At the r2SCANh level, BaPdO2 (Cmcm) shows a cell volume per atom of 18 Å3/atom.
According to r2SCAN+rVV10, Cs<sub>3</sub>SbF<sub>6</sub> (I4, No. 79) has a cell volume per atom of 23 Å3/atom.
According to DFT-r2SCAN, Ca<sub>2</sub>MgTeO<sub>6</sub> (C2/m, No. 12) has a cell volume per atom of 12 Å3/atom.
At the DFT-PBE level, CsYbCl<sub>3</sub> (Imma, No. 74) shows a cell volume per atom of 33 Å3/atom.
At the DFT-r2SCAN level, TbNiSb2 (P4/nmm) shows a cell volume per atom of 22 Å3/atom.
At the DFT-PBE level, AgMnSbO<sub>6</sub> (P312, No. 149) shows a cell volume per atom of 12 Å3/atom.
At the DFT-r2SCAN level, GdAl<sub>3</sub>Ge (P3m1, No. 156) shows a cell volume per atom of 22 Å3/atom.
When LiFeSi2O6 (C2/c) is measured, the volume is 10.40 Å³/atom (diffraction). According to r2SCAN+U, LiFeSi<sub>2</sub>O<sub>6</sub> pyroxene (C2/c, No. 15) has a cell volume per atom of 10 Å3/atom.
In the lab, CoNbO4 (C2/m) shows a volume of 11.76 Å³/atom (diffraction). According to DFT-r2SCAN, CoNbO<sub>4</sub> (I4<sub>1</sub>md, No. 109) has a cell volume per atom of 10 Å3/atom.
According to r2SCAN+rVV10, Rb<sub>2</sub>(OH)<sub>2</sub>·H<sub>2</sub>O (Amm2, No. 38) has a cell volume per atom of 12 Å3/atom.
According to r2SCAN+rVV10, HfS<sub>2</sub> (P6<sub>3</sub>mc, No. 186) has a cell volume per atom of 23 Å3/atom.
According to r2SCAN+U, NaMn<sub>2</sub>O<sub>4</sub> (C2/m, No. 12) has a cell volume per atom of 11 Å3/atom.
At the DFT-r2SCAN level, AlBN<sub>2</sub> (P2<sub>1</sub>/c, No. 14) shows a cell volume per atom of 10 Å3/atom.
According to DFT-HSE06, SrMgO<sub>2</sub> (P4/nmm, No. 129) has a cell volume per atom of 14 Å3/atom.
According to DFT-r2SCAN, Ru<sub>3</sub>Ir (P6<sub>3</sub>/mmc, No. 194) has a cell volume per atom of 14 Å3/atom.
According to DFT-r2SCAN, Zr<sub>2</sub>TiN (Cmcm, No. 63) has a cell volume per atom of 17 Å3/atom.